DFT results

LiInSe2 (R-3m), (11-20) surface plane, 11.7 Å film by PBEsol → E_vac − E_VBM 5.4 eV
TiMo4S8Se2, freestanding sheet by LDA (remark: doubtful) → E_vac − E_VBM 6.0 eV
InHBr (C2/m), (001) surface plane, 13.4 Å film by HSE03 → E_vac − E_VBM 5.5 eV
YHBrI (P6_3mc), freestanding sheet, 2 layers by r2SCAN+D3(BJ) (remark: doubtful) → E_vac − E_VBM 6.2 eV
CuGa2AsTe2 (I-4m2), (100) surface plane, 8.3 Å film by HSE12s → E_vac − E_VBM 4.6 eV
SbAsTe3 (Pnma), freestanding sheet, 3 layers by rVV10 → E_vac − E_VBM 5.0 eV
SiS2 (Pna2_1), (110) surface plane, 13.9 Å film by optB88-vdW → E_vac − E_VBM 6.4 eV
BaAgBiTe3 (P2_1/m), (010) surface plane, 4.5 Å film by r²SCAN → E_vac − E_VBM 4.9 eV
RhNbSe2Te2 (Pm), freestanding sheet, 1 layer by MVS (remark: doubtful) → E_vac − E_VBM 5.4 eV
Sn2SSe3 (Pmn2_1), freestanding sheet, 2 layers by r2SCAN+rVV10 (remark: doubtful) → E_vac − E_VBM 6.3 eV
NiAs-type BaO (P6_3/mmc), (11-20) surface plane, 3.7 Å film by HSE06 → E_vac − E_VBM 2.7 eV [observed: BaO (Fm-3m): ionisation energy 5 eV (photoemission threshold)]
K3BiO4 (P-1), (010) surface plane, 12.3 Å film by PBEsol → E_vac − E_VBM 5.0 eV
BaSe2S (P-42_1m), (100) surface plane, 3.5 Å film by mTASK → E_vac − E_VBM 4.3 eV
Mg2Cd3Te5 (R3m), (11-20) surface plane, 6.9 Å film by r²SCAN → E_vac − E_VBM 5.7 eV
GeSb2Te4 (R3m), freestanding sheet, 1 layer by LDA (remark: doubtful) → E_vac − E_VBM 5.3 eV
Ba3Se2Po (P-3m1), (10-10) surface plane, 16.4 Å film by HISS+SOC → E_vac − E_VBM 4.3 eV
Pt2SSe3 (Cm), freestanding sheet, 1 layer by r2SCAN+D3(BJ) (remark: doubtful) → E_vac − E_VBM 6.2 eV
LiBa2AgP2 (P-6m2), (11-20) surface plane, 6.7 Å film by N12 → E_vac − E_VBM 2.6 eV
GeS (R3m), (11-20) surface plane, 7.5 Å film by HSE06@PBE → E_vac − E_VBM 5.2 eV [observed: GeS (orthorhombic layered, Pnma): ionisation energy 5.74 eV (XPS)]
FrInO2 (I-42d), (110) surface plane, 20.2 Å film by MS-PBEl (remark: doubtful: the cell may not be fully relaxed) → E_vac − E_VBM 4.3 eV
SnGeS2Se2 (Cm), freestanding sheet, 4 layers by HSE06+D3 (remark: doubtful) → E_vac − E_VBM 5.7 eV
HfZrTiS6 (Cm), sheet, 1 layer by rVV10 → E_vac − E_VBM 6.4 eV
B4CO4 (I-4), (110) surface, 8.1 Å film by HISS → E_vac − E_VBM 8.6 eV
BaHOBr (Pnma), (010) surface plane, 8.6 Å film by HSEsol+SOC → E_vac − E_VBM 6.9 eV